Simulation summary

| compound | space group | case | observed | theory | calculated band gap [eV] |
|---|---|---|---|---|---|
| TaO2F (tantalum dioxide fluoride) | P4_2/mmc | (100) plane strained biaxially by -1.6% | unstrained TaO2F (Pm-3m): optical gap 4.1 eV (powder, diffuse reflectance) | DFT-PBEsol | 2.09 |
| Ni2BaAs2 | C2/m | - | band gap 0 eV (a metal, no gap) | AM05 | 0.00 |
| YInAlN3 | P3m1 | -1% biaxial strain in the (0001) plane | - | DFT-r2SCAN | 1.97 |
| Al2InAs3 | P3m1 | with the lattice vectors of InAl2Sb3 | - | optB88-vdW | 0.00 |